Simulation summary

orthorhombic BeGdRbSe3 (Cmcm) was studied in r2SCAN+rVV10, where its nearest neighbours (Be–Se) equals 2.22 Å, its nearest neighbours (Gd–Se) equals 2.83 Å and its nearest neighbours (Rb–Se) equals 3.44 Å. Within r2SCAN+U, K4La3PuO8 (R-3m) is found to have a calculated band gap with spin-orbit coupling of 1.60 eV. orthorhombic Pd6RhMg5 (Immm) was studied in DFT (r2SCAN), where its colour CIELAB (L*) equals 84, its colour CIELAB (a*) equals 0.00, its colour CIELAB (b*) equals 4 and its colour CIELAB (C*) equals 4. Within DFT (r2SCAN), orthorhombic IrRhV2 (Amm2) is found to have a states at the Fermi level of 0.39 per eV per atom. triclinic CoMn2Fe3P6O24 (P1) was studied in r2SCAN+U, where its field gradient Vzz (Co) equals 15.5 ×10²¹ V/m², its field gradient's asymmetry (Co) equals 0.72, its quadrupole coupling size (Co) equals 158 MHz and its highest NQR line (Co) equals 31.9 MHz. Within DFT (r2SCAN), orthorhombic Nd2La2O4Se3 (Amm2) (remark: 4f levels left out) is found to have a calculated band gap of 1.8 eV. Within DFT (r2SCAN), Sr3Al2Ge3 (Cmcm) is found to have a plasma frequency of 1.01 eV, a rms Fermi velocity of 3.36 ×10⁵ m/s, a resistivity times mean free path of 172 ×10⁻¹⁶ Ω m², a lowest plasma frequency of 0.76 eV, a highest plasma frequency of 1.37 eV and a resistivity times mean free path along best axis of 99.0 ×10⁻¹⁶ Ω m². monoclinic PuLa2Na3S6 (C2/m) was studied in r2SCAN+rVV10, where its mean Bader charge (Na) equals 0.86 e, its mean Bader charge (La) equals 1.90 e, its mean Bader charge (Pu) equals 1.83 e and its mean Bader charge (S) equals -1.37 e. Within DFT (r2SCAN), hexagonal Zr3Hf4 (P6_3/m) is found to have a volume of 23 Å³/atom. Within DFT (r2SCAN), monoclinic Cd5B3O9F (Cm) is found to have a gap slope with pressure of 36.6 meV/GPa, a calculated gap slope with log volume of -4.03 eV, a calculated least direct gap slope with log volume of -3.11 eV and a hydrostatic bulk modulus of 110 GPa. rhombohedral SnNi8Mg3 (R3m) was studied in DFT (r2SCAN), where its mean Bader basin volume (Mg) equals 5.5 Å³, its mean Bader basin volume (Ni) equals 15.0 Å³ and its mean Bader basin volume (Sn) equals 19.1 Å³. Within DFT (r2SCAN), tetragonal Sn2Zn2BaO7 (I4/mmm) is found to have a quadrupole coupling size (Zn) of 6.13 MHz, a highest NQR line (Zn) of 1.84 MHz, a field gradient Vzz (Sn) of -4.28 ×10²¹ V/m² and a field gradient's asymmetry (Sn) of 0.00. Within r2SCAN+U, MnAlO4 (I41md) is found to have an electrons per atom (filled shells, Mn 3d) of 4.7, a band centre from the Fermi level (filled shells, Mn 3d) of -4.30 eV, an electrons per atom (filled shells, Al 3p) of 0.6, a band centre from the Fermi level (filled shells, Al 3p) of -4.36 eV, an electrons per atom (filled shells, O 2p) of 4.9 and a band centre from the Fermi level (filled shells, O 2p) of -3.10 eV. rhombohedral Ag3K2FrP2 (R-3m) was studied in r2SCAN+rVV10, where its distance to the next valence band equals 0.00 eV. Within DFT (r2SCAN), tetragonal InCu2Pt5Ca2 (P4/mbm) is found to have a formation energy of -0.7 eV/atom. trigonal CeNa2P2 (P-3m1) was studied in DFT (r2SCAN), where its distance to the next valence band equals 0.00 eV. monoclinic U2Ac5S12 (C2/m) was studied in hybrid DFT (HSE06), where its calculated least direct gap equals 0.34 eV. monoclinic Au2Ni4Si7 (C2/m) was studied in DFT (r2SCAN), where its mean Bader basin volume (Ni) equals 12.7 Å³, its mean Bader basin volume (Au) equals 20.4 Å³ and its mean Bader basin volume (Si) equals 12.5 Å³. Within r2SCAN shifted to the HSE06 gap, CaSbF5 (C2/c) is found to have a refractive index at 589 nm (along b) of 1.49, a refractive index at 589 nm (along a) of 1.54 and a refractive index at 589 nm (perpendicular to the ab plane) of 1.55. Within DFT (r2SCAN), monoclinic La4C7 (P2_1/c) is found to have a shear modulus of 40.9 GPa, a Young's modulus of 108 GPa, a Poisson ratio of 0.31, a density of 5.48 g/cm³, a hydrostatic bulk modulus of 96.4 GPa and a universal anisotropy index of 0.40. Within DFT (r2SCAN), orthorhombic AlGaZnSc (Pmmm) is found to have a plasma frequency of 5.71 eV, a rms Fermi velocity of 8.64 ×10⁵ m/s, a resistivity times mean free path of 13.7 ×10⁻¹⁶ Ω m², a lowest plasma frequency of 5.61 eV, a highest plasma frequency of 5.85 eV and a resistivity times mean free path along best axis of 12.9 ×10⁻¹⁶ Ω m². Within r2SCAN+rVV10, Cs2Au2SeS (Amm2) is found to have a mean Bader charge (Cs) of 0.80 e, a mean Bader charge (Au) of -0.11 e, a mean Bader charge (Se) of -0.64 e and a mean Bader charge (S) of -0.74 e. Within r2SCAN+rVV10, triclinic C8H8O2S2 (P-1) is found to have an electrons per atom (filled shells, C 2p) of 2.7, a band centre from the valence band top (filled shells, C 2p) of -5.24 eV, an electrons per atom (filled shells, H 1s) of 0.6, a band centre from the valence band top (filled shells, H 1s) of -5.46 eV, an electrons per atom (filled shells, O 2p) of 4.6 and a band centre from the valence band top (filled shells, O 2p) of -3.52 eV. Within DFT (r2SCAN), tetragonal SnInRh4Mg2 (P4/mmm) is found to have a mean Bader charge (Mg) of 1.61 e, a mean Bader charge (Rh) of -1.07 e, a mean Bader charge (In) of 0.50 e and a mean Bader charge (Sn) of 0.55 e. Within r2SCAN + SOC, Ba2BiTaO6 (C2/m) is found to have a r2SCAN gap with the coupling of 2.25 eV. Experimentally, Ba2BiTaO6 (R-3) has a band gap of 3.2 eV (film, 40 nm, optical absorption). Within DFT (r2SCAN), tetragonal Ga3Zn4Ba2Si (P-4m2) is found to have a permittivity at 633 nm (ε1) of -0.62 and a permittivity at 633 nm (ε2) of 18. tetragonal Bi3InPt4Ba2 (P-4m2) was studied in r2SCAN+rVV10, where its reflectance (450 nm) equals 41 %, its reflectance (550 nm) equals 51 %, its reflectance (633 nm) equals 60 % and its reflectance (650 nm) equals 59 %. monoclinic HfInSr2O6 (P2_1/c) was studied in DFT (r2SCAN), where its plasma frequency equals 1.24 eV, its rms Fermi velocity equals 1.11 ×10⁵ m/s, its resistivity times mean free path equals 39.3 ×10⁻¹⁶ Ω m², its lowest plasma frequency equals 1.20 eV, its highest plasma frequency equals 1.29 eV and its resistivity times mean free path along best axis equals 38.1 ×10⁻¹⁶ Ω m². Within DFT (r2SCAN), hexagonal AlCr4C2P (P-6m2) is found to have a states at the Fermi level of 0.52 per eV per atom. TaIr2Ge2 (Pnnm) was studied in DFT (r2SCAN), where its electrons per atom (filled shells, Ta 5d) equals 4.0, its band centre from the Fermi level (filled shells, Ta 5d) equals -3.30 eV, its electrons per atom (filled shells, Ir 5d) equals 7.9, its band centre from the Fermi level (filled shells, Ir 5d) equals -3.99 eV, its electrons per atom (filled shells, Ge 4s) equals 1.4 and its band centre from the Fermi level (filled shells, Ge 4s) equals -9.75 eV. Within hybrid DFT (HSE06), orthorhombic BaLiK2Br5 (Cmc2_1) is found to have a calculated band gap of 5.5 eV. orthorhombic InCuLa2Se5 (Pnma) was studied in DFT (r2SCAN), where its nearest neighbours (Cu–Se) equals 2.40 Å, its nearest neighbours (In–Se) equals 2.70 Å and its nearest neighbours (La–Se) equals 3.05 Å.